With r²SCAN+D3(BJ), we obtain for Mg4SiGe (P4/mmm) (+1.5% uniaxial strain along [100]) a mean atomic volume of 21.1 Å³/atom.
Calculations on tetragonal CaTiO₂S (P4/mmm) with MACE-MPA-0 (machine-learned potential) yield a mean atomic volume of 14.8 Å³/atom.
Calculations on rhombohedral ordered Hf₀.₅Ti₀.₅O₂ (R3̄m) with MACE-MPA-0 (machine-learned potential) yield a mean atomic volume of 10.1 Å³/atom.
Calculations on W3Mo2Si10 (Fmmm) (+3% uniaxial strain along [100]) with PET-MAD-S 1.6 (machine-learned potential) yield a mean atomic volume of 13.6 Å³/atom.
Calculations on cubic BaSnO3 (Pm-3m) with LDA yield a mean atomic volume of 13.7 Å³/atom. As measured, it has a volume of 13.87 Å³/atom (diffraction).
With PBEsol, we obtain for orthorhombic La₂BiSb₃ (Aem2) (under biaxial strain of -2% in the (001) plane) a mean atomic volume of 29.1 Å³/atom.
Calculations on tetragonal CaMnPBr (P4/mmm) with MACE-MPA-0 (machine-learned potential) (remark: not the ground state) yield a mean atomic volume of 23.4 Å³/atom.
With PBE, we obtain for zinc-blende SiGe (F-43m) a mean atomic volume of 21.9 Å³/atom.